DFT results

Q: What does PBEsol give for silver gallium sulfide in R3̄m?
A: The bulk modulus is 73 GPa.
Experiment gives AgGaS2 (I-42d) a bulk modulus of 60 GPa (give or take 8, by high-pressure x-ray diffraction).

Q: What does AM05 give for Ta3NbMo2 in I4/mmm (+1% biaxial strain in the (001) plane, other dimensions held)?
A: The density of states within about 0.4 eV of the Fermi level is 1.036 states/eV per atom.